Simulation summary

α-WO3 (P4/nmm) / DFT-LDA / cell volume per atom 14 Å³ per atom [experiment: volume = 13.83 Å³/atom (diffraction)]
Li6PO5I (F-43m), +1% (001) biaxial strain / DFT (PBEsol) / cell volume per atom 12 Å³ per atom
CoRu7 (P-6m2) / DFT (PBEsol) / cell volume per atom 13 Å³ per atom
GaInCu2S4 (I-42m), at 3 gigapascals / HSE06 hybrid DFT / cell volume per atom 19 Å³ per atom
Al2ZnCu3 (Cmmm) / r2SCAN meta-GGA / cell volume per atom 13 Å³ per atom
chalcopyrite AlCuS2 / DFT-LDA / cell volume per atom 18 Å³ per atom [experiment: volume = 18.57 Å³/atom (diffraction)]
BaPbTi2O6 (Amm2), +2.4% uniaxial strain along [010] / DFT (PBEsol) / cell volume per atom 13 Å³ per atom
PtVTi2N (P4/mmm), -0.5% (110) biaxial strain / r2SCAN meta-GGA / cell volume per atom 13 Å³ per atom
Zr3N2 (R-3c) / r2SCAN meta-GGA / cell volume per atom 14 Å³ per atom
Zn2Rh4TiGe (P4/mmm), +1% (001) biaxial strain / HSE06 hybrid DFT / cell volume per atom 14 Å³ per atom
NpS (Fm-3m), +2.4% (001) biaxial strain / DFT-LDA / cell volume per atom 20 Å³ per atom
CrFeIr2 (Pmmm), +2% biaxial strain in the (001) plane / MACE-MPA-0 (machine-learned potential) / cell volume per atom 14 Å³ per atom